First-principles data

Task: estimate the r2SCAN+rVV10 result for Ga3AlSb2As2 (space group Pmm2).
Answer: calculated smallest direct gap 0.557 eV

Q: What does PBEsol give for FeSi-type RuSi ((001) plane strained biaxially by +3%, remaining dimensions unchanged)?
A: The lowest optical phonon at the zone centre (negative if imaginary) is 154.8 cm⁻¹.

Task: estimate the PET-OMat-S (machine-learned potential) result for YInAlN3 (space group Amm2).
Answer: volume 12.7 Å³/atom

Task: estimate the MACE-MPA-0+D3(BJ) (machine-learned potential) result for Hf2TiVO8 (space group Cm).
Answer: shear modulus (Hill average) 41.58 GPa, Young's modulus (Hill average) 113.2 GPa, Poisson's ratio (Hill average) 0.361, longitudinal speed of sound in a polycrystal 5.625 km/s, transverse speed of sound in a polycrystal 2.623 km/s and elastic Debye temperature 370.5 K

Q: What does PBEsol give for cubic HgTe (space group F-43m)?
A: The bulk modulus is 42 GPa.
As measured, HgTe (F-43m) has a bulk modulus of 47.59 GPa.

Q: What does r2SCAN+rVV10 give for SnCdO2 (space group P4mm) (at the lattice parameters of SnZnO2)?
A: The hole mass (harmonic mean over directions) is 0.709 m_e.

Q: What does PBEsol give for SnSi5 (space group I-4m2)?
A: The elastic constant C33 is 133.8 GPa, the elastic constant C44 is 60.68 GPa, the Poisson's ratio (Hill average) is 0.241, the Vickers hardness (empirical estimate) is 7.709 GPa, the longitudinal speed of sound in a polycrystal is 6.803 km/s and the transverse speed of sound in a polycrystal is 3.972 km/s.

Q: What does PBE give for Mn (space group Fm-3m)?
A: The density of states within about 0.2 eV of the Fermi level is 1.381 states/eV per atom and the mean Fermi velocity is 4.274 10⁵ m/s.

Q: What does LDA give for CdHg2Se3 (space group P3m1)?
A: The volume is 28.5 Å³/atom.

Task: estimate the PBE result for TaMoN2 (space group P-6m2).
Answer: density of states within about 0.2 eV of the Fermi level 0.408 states/eV per atom

Q: What does PBEsol give for In2PAs (space group Pmm2) (+4.5% biaxial strain in the (001) plane)?
A: The volume is 27.7 Å³/atom.

Task: estimate the r2SCAN+D3(BJ) result for PbHg2SnO5 (space group P3m1).
Answer: volume 15.7 Å³/atom

Q: What does PBEsol give for GaAlP2 (space group P-4m2) (+1.5% uniaxial strain along [001])?
A: The lowest optical phonon at the zone centre (negative if imaginary) is 117.3 cm⁻¹, the mean electronic relative permittivity is 9.483 and the long-wavelength refractive index (mean over directions) is 3.079.

Q: What does PBE give for WSSe (space group P-6m2) (remark: doubtful: it includes the strain energy of another functional's geometry)?
A: The formation energy is -0.68 eV/atom.

Q: What does WC give for Ti4Nb3Al9 (space group P4/mmm) (-3% isotropic strain within the (001) plane)?
A: The density of states within about 0.4 eV of the Fermi level is 0.631 states/eV per atom.

Task: estimate the MACE-MPA-0 (machine-learned potential) result for Sn3Ge3Si4 (space group Imm2) (-1.5% isotropic strain within the (001) plane).
Answer: energy relative to the unstrained cell 2.661 meV/atom and mean in-plane stress, positive in tension -1.145 GPa

Task: estimate the PBEsol result for LaCuOS (space group P4/nmm) ([110] axis strained uniaxially by -1.5%).
Answer: static dielectric constant 20.3

Q: What does PBEsol+U give for HgZn5S6 (space group P3m1)?
A: The hole mass (harmonic mean over directions) is 0.584 m_e.

Q: What does PBE give for SnSi2 (space group P6/mmm)?
A: The volume is 20.4 Å³/atom.

Q: What does PBE+D3(BJ) give for HfSSe (space group C2/m) (pressurized to 3 GPa)?
A: The lattice constant a is 12.98 Å, the lattice constant b is 3.605 Å, the lattice constant c is 6.232 Å, the density is 7.459 g/cm³, the mean distance to the nearest neighbour is 2.561 Å and the shortest distance from Hf to its first shell of neighbours is 2.522 Å.

Q: What does PBE give for CsCl-type CsI (space group Pm-3m)?
A: The shear modulus (Hill average) is 5.47 GPa, the Young's modulus (Hill average) is 13.85 GPa, the elastic constant C11 is 21.17 GPa, the elastic constant C12 is 4.23 GPa and the elastic constant C44 is 4.05 GPa.
In experiments on CsI (Pm-3m), the shear modulus is 7.3 GPa (CsCl type), the Young's modulus is 18 GPa (cubic, polycrystal, 293 K), the C11 is 24.5 GPa (CsCl structure, single crystal, 298 K, adiabatic, ultrasonic), the C12 is 6.5 GPa (CsCl type) and the C44 is 6.2 GPa (single crystal, 298 K, adiabatic).

Task: estimate the PET-MAD-S 1.6 (machine-learned potential) result for B2 LaAg.
Answer: volume 27.3 Å³/atom
In the lab, it shows a volume of 26.58 Å³/atom (diffraction).

Task: estimate the PBE result for InGa4AlSb6 (space group Cm).
Answer: formation energy -0.14 eV/atom

Q: What does PET-OMat-S (machine-learned potential) give for Li2AuBi (space group Fm-3m)?
A: The formation energy is -0.42 eV/atom.

Q: What does r2SCAN give for cubic perovskite YAlO3 (space group Pm-3m)?
A: The mean electron effective mass is 0.47 m_e.

Task: estimate the PBEsol result for TiGeC2 (space group P63mc) (remark: doubtful).
Answer: mean electron effective mass 0.45 m_e

Q: What does PBE give for InGa5N6 (space group Cm)?
A: The calculated smallest direct gap is 1.089 eV.

Task: estimate the PBEsol result for Mg3Zn5O8 (space group Cm).
Answer: lattice constant a 11.76 Å, lattice constant b 3.261 Å, lattice constant c 11.27 Å, density 4.620 g/cm³, mean distance to the nearest neighbour 1.971 Å and β of the conventional cell 118.6 °

Task: estimate the PET-MAD-S 1.6 (machine-learned potential) result for In3AlN4 (space group Cmmm) (remark: without LO-TO splitting).
Answer: highest zone-center phonon frequency 646 cm-1

Task: estimate the HSE06 result for In2GaAlS6 (space group P-6m2).
Answer: calculated band gap 1.40 eV

Q: What does PBEsol give for ZrGeO4 (space group R-3m) (on the lattice of ZrHfO4)?
A: The mean distance to the nearest neighbour is 2.148 Å and the mean distance from the Ge site to its 8 nearest neighbours is 2.152 Å.

Task: estimate the optB88-vdW result for Zn4As2Se (space group P-6m2).
Answer: formation energy -0.20 eV/atom